Rh5Ge (space group C2/m), +1.5% biaxial strain in the (001) plane by DFT-r2SCAN => cell volume per atom 14.1 Å³ per atom
FeSi-type ruthenium monosilicide, +0.75% biaxial strain in the (111) plane by DFT-r2SCAN => computed lowest direct band-gap energy E$_{dir}$ 0.397 eV [lab value: unstrained RuSi (P213): band gap 0.31 eV (activated resistivity)]
Al$_{4}$AgMgBa$_{2}$ (space group C2/m, monoclinic), +1.6% uniaxial strain along [010] by DFT-HSE06 => density of states N(E) averaged over approximately E$_{F}$ ± 0.2 eV 0.501 states/eV per atom, uniaxial stress σ (positive in tension) 0.932 GPa
IrLa$_{6}$O$_{12}$ (space group R$\bar{3}$, rhombohedral), +2% biaxial strain in the (0001) plane by DFT-HSE06 (remark: doubtful: the run may have ended in a false, metastable or unconverged electronic or spin state) => highest spin magnetic moment among all atomic sites 0.627 μ_B, median photon energy of the optical transitions 6.367 eV
ZnCu$_{2}$Re (space group P4/mmm, tetragonal) by DFT-HSE06 (remark: doubtful: it includes the strain energy of another functional's geometry) => E$_{form}$ 0.16 eV atom⁻¹
Ti$_{2}$RuO$_{6}$ (space group P312, trigonal), -1.5% biaxial strain in the (0001) plane by PBEsol+DMFT => largest long-lived d-shell local moment in the paramagnetic state 1.529 μ_B, largest instantaneous d-shell magnetic moment 1.986 μ_B
CuOF (space group C2/m) by HSE12s => magnetization M 0.33 μ_B/atom
LiLaSe2 (space group R-3m) by MACE-MPA-0+D3(BJ) (machine-learned potential) => E$_{form}$ -1.77 eV atom⁻¹
CuK$_{2}$C$_{2}$O$_{6}$ (space group Fdd2, orthorhombic), at 3 GPa by AM05 => highest spin magnetic moment among all atomic sites 0.528 μ_B
GaAlCu$_{2}$O$_{4}$ (space group R$\bar{3}$m, rhombohedral) by DFT-PBEsol => cell volume per atom 10.4 Å³ per atom
ZnSiO3 (space group Pnma) by SevenNet-l3i5+D3(BJ) (machine-learned potential) => cell volume per atom 8.4 Å³ per atom [lab value: ZnSiO3 (C2/c): volume 11.05 Å³/atom (diffraction)]
Na$_{2}$HI (space group P4/mmm, tetragonal) by DFT-PBEsol (remark: without LO-TO splitting) => maximum zone-center phonon frequency (no LO-TO splitting) 324 1/cm
manganous chloride (space group P4/nbm, tetragonal) by DFT-HSE06 => magnetization M 0.00 μ_B/atom
Au$_{2}$NaRb$_{3}$Sb$_{2}$ (space group Pm, monoclinic) by DFT-PBEsol => E$_{form}$ -0.43 eV atom⁻¹
Zr2Fe8SiGe3 (space group Amm2), no spin by DFT (LDA) => density of states N(E) averaged over approximately E$_{F}$ ± 0.4 eV 1.230 states/eV per atom
Nb$_{2}$Ta$_{2}$GeP$_{7}$ (space group P1, triclinic) by SCAN (remark: doubtful: it includes the strain energy of another functional's geometry) => E$_{form}$ -0.62 eV atom⁻¹
Cd6Au (space group R-3), on the lattice of Cd6Cu by DFT-PBEsol => density of states N(E) averaged over approximately E$_{F}$ ± 0.2 eV 0.279 states/eV per atom
Rb2CdGeSe4 (space group I-4), +3% shear strain between [100] and [001] by DFT-r2SCAN => computed energy band gap 1.96 eV
manganese selenogallate (space group I$\bar{4}$, tetragonal), +1% uniaxial strain along [001] by WC => magnetization M 0.71 μ_B/atom
Ni$_{3}$Fe (space group I4/mmm, tetragonal) by PBEsol+SOC => density of states N(E) averaged over approximately E$_{F}$ ± 0.2 eV 0.996 states/eV per atom, highest spin magnetic moment among all atomic sites 2.741 μ_B, maximum on-site orbital magnetic moment (absolute value) 0.057 μ_B [lab value: Ni3Fe (Cu3Au type, Pm-3m): ordered moment 2.97 μB (for Fe, ordered, neutron diffraction)]
Sn$_{2}$CuAg$_{2}$Ni$_{3}$ (space group Pm, monoclinic) by DFT-HSE06 => density of states N(E) averaged over approximately E$_{F}$ ± 0.2 eV 0.330 states/eV per atom
Co$_{3}$Fe$_{2}$Mn (space group C2/m, monoclinic) by HISS => magnetization M 2.50 μ_B/atom
TiNAt (space group Pmmn, orthorhombic) by r2SCAN+D3(BJ) => polycrystalline shear modulus in the Voigt-Reuss-Hill approximation 31.75 GPa, Young's modulus (Voigt–Reuss–Hill average) 78.15 GPa, ν$_{H}$ 0.231
CoAsO4 (space group Pnc2) by r2SCAN+rVV10 => polycrystalline shear modulus in the Voigt-Reuss-Hill approximation 167.2 GPa, Young's modulus (Voigt–Reuss–Hill average) 412.5 GPa, ν$_{H}$ 0.233, polycrystalline longitudinal sound velocity 8.764 km s⁻¹, S-wave velocity of the polycrystalline material 5.168 km s⁻¹
C$_{10}$H$_{14}$O$_{4}$Pd (space group P$\bar{1}$, triclinic) by rVV10 => computed energy band gap 2.02 eV
Cs$_{2}$SI$_{2}$Br$_{4}$ (space group I4/mmm, tetragonal) by PBEsol+D3(BJ) => computed energy band gap 1.02 eV
AlNaTe$_{2}$ (space group I$\bar{4}$2d, tetragonal) by DFT-PBEsol => harmonic average of the effective mass of holes over crystal directions 0.441 m_e, elastic stiffness constant C$_{11}$ 48.13 GPa, elastic stiffness constant C$_{12}$ 20.99 GPa, elastic stiffness constant C$_{13}$ 20.17 GPa, elastic stiffness constant C$_{33}$ 17.30 GPa
Mg$_{2}$Sn$_{2}$PbTe$_{5}$ (space group I4mm, tetragonal), +3% uniaxial strain along [110], other dimensions held by MACE-MPA-0 (machine-learned potential) => elastic strain energy 6.640 meV/atom, uniaxial stress σ (positive in tension) 2.158 GPa
Al2B5N4P3 (space group Imm2) by GFN1-xTB (tight binding) => density of states N(E) averaged over approximately E$_{F}$ ± 0.4 eV 0.298 states/eV per atom
BiAgSb$_{2}$Te$_{4}$ (space group Pmmm, orthorhombic) by AM05 (remark: doubtful) => density of states N(E) averaged over approximately E$_{F}$ ± 0.4 eV 0.484 states/eV per atom
ordered Mg$_{0.5}$Hg$_{0.5}$Te (space group Pmn2$_{1}$, orthorhombic) by DFT (LDA) => cell volume per atom 33.2 Å³ per atom
Sn4CdSe2Te3 (space group R3m) by MACE-MPA-0 (machine-learned potential) => polycrystalline shear modulus in the Voigt-Reuss-Hill approximation 13.06 GPa, Young's modulus (Voigt–Reuss–Hill average) 34.65 GPa, elastic stiffness constant C$_{11}$ 55.49 GPa, elastic stiffness constant C$_{12}$ 29.23 GPa, elastic stiffness constant C$_{13}$ 24.18 GPa, elastic stiffness constant C$_{33}$ 39.59 GPa